At the DFT (r2SCAN) level, SrIn2O4 in Cmcm shows a volume of 13.4 Å3/atom. In experiments on SrIn2O4 (Pnma), the volume is 13.10 Å³/atom (diffraction).
At the r2SCAN+U+rVV10 level, CoInO₂(TeO₃) in P2₁/c, #14 shows a volume of 12.3 Å3/atom.
At the r2SCAN+U level, Rb₁₃Fe₁₇O₃₂ in C2, #5 shows a volume of 17.0 Å3/atom.
At the DFT (r2SCAN) level, SrLaCuN₂ in C2/m, #12 shows a volume of 18.0 Å3/atom.
At the DFT (r2SCAN) level, zirconium(IV) nitride (Zr₃N₄) in C2/m, #12 shows a volume of 13.6 Å3/atom. Experiment gives Zr3N4 (I-43d) a volume of 10.94 Å³/atom (diffraction).
At the DFT (r2SCAN) level, Ta₄V₁₃Cr₃B₁₆ in Pmmm, #47 shows a volume of 9.9 Å3/atom.
According to r2SCAN+U, NiZr₂O₅ in P2₁/c, #14 has a volume of 11.1 Å3/atom.
According to r2SCAN+U+rVV10, Bi₂Si₂O₅ in C2, #5 (no spin) has a volume of 18.7 Å3/atom.
At the DFT (r2SCAN) level, Pt₃P₂ in Cm, #8 (no spin) shows a volume of 16.7 Å3/atom.
At the r2SCAN0 level, BeF2 in I41/a shows a volume of 16.7 Å3/atom. Experimentally, BeF2 (P6222) has a volume of 12.43 Å³/atom (diffraction).
According to hybrid DFT (HSE06), Ni₆Co₂Mn₆MoO₂₄ in P3̄, #147 has a volume of 9.3 Å3/atom.
According to r2SCAN+U, NiPdF₄ in P2/c, #13 has a volume of 12.3 Å3/atom.